DFT results

Au2SnBi (P-3m1)
functional: BEEF-vdW
atomic volume: 26.3 Å^3/atom

PtTiGeSi (P4mm)
functional: r2SCAN meta-GGA
calculated band-gap energy: 0.00 eV

C14H12O8S4 (P-1), +1.2% uniaxial strain along [100]
functional: DFT-LDA
hole conductivity effective mass (directional harmonic mean): 2.211 m0

Ta2VWC3 (Cm)
functional: DFT (PBEsol)
atomic volume: 11.4 Å^3/atom

rock-salt GaP (Fm-3m)
functional: GAM
near-Fermi-level density of states (DOS, window half-width ≈ 0.2 eV): 0.556 states/eV per atom
mean Fermi velocity ⟨v_F⟩: 7.131 10⁵ m/s
Hill shear modulus: 31.61 GPa
VRH-averaged elastic modulus E: 82.74 GPa
c11: 124.5 GPa
c12: 45.94 GPa
lab value: GaP (F-43m): shear modulus = 55.3 GPa (isotropic average of measured elastic constants), Young's modulus = 140 GPa

MnCO3 (manganous carbonate) (P2/c), spins parallel
functional: SCAN0
calculated band-gap energy: 5.93 eV

Zr6Si2BC (C2/m)
functional: r2SCAN meta-GGA
near-Fermi-level density of states (DOS, window half-width ≈ 0.2 eV): 0.603 states/eV per atom

IrGeTe4 (P2/m)
functional: HSE06 hybrid DFT
remark: doubtful: it includes the strain energy of another functional's geometry
heat of formation: -0.23 eV atom⁻¹

Hf4NiPd7Al4 (P-43m)
functional: DFT (PBEsol)
atomic volume: 15.8 Å^3/atom

LaMnSiN (P4/nmm), -2.4% uniaxial strain along [001]
functional: DFT (PBEsol)
mean transverse normal strain: 0.773 %

K3SbO4 (P-43n), -1.5% biaxial strain in the (001) plane
functional: HSE06 hybrid DFT
calculated minimum direct energy gap: 4.504 eV
energy relative to the unstrained structure: 2.481 meV/atom
mean in-plane stress (negative in compression): -1.135 GPa

MoPt4Se10 (C2/m)
functional: MVS
net magnetic moment μ: 0.15 μ_B/atom